BaTi(PO4)2 [C2/m] / r2SCAN+rVV10 / V/N: 14 A^3/atom
CeMgGa [P-62m] / r²SCAN / V/N: 25 A^3/atom; vs measured: volume = 24.79 Å³/atom (diffraction)
ordered inverse spinel Mg2TiO4 / r²SCAN / V/N: 11 A^3/atom
Cd2Sb2O7 [C2/m] / HSE / V/N: 16 A^3/atom